Simulation summary

Calculations on CF<sub>4</sub> phase II with DFT-LDA yield a mean atomic volume of 11.0 A^3/atom. Experimentally, it has a volume of 13.28 Å³/atom (diffraction).

Calculations on Ta<sub>3</sub>Pd<sub>2</sub> (I4/mmm) (-3% (100) biaxial strain) with PET-OMAD-S (machine-learned potential) yield a mean atomic volume of 16.2 A^3/atom.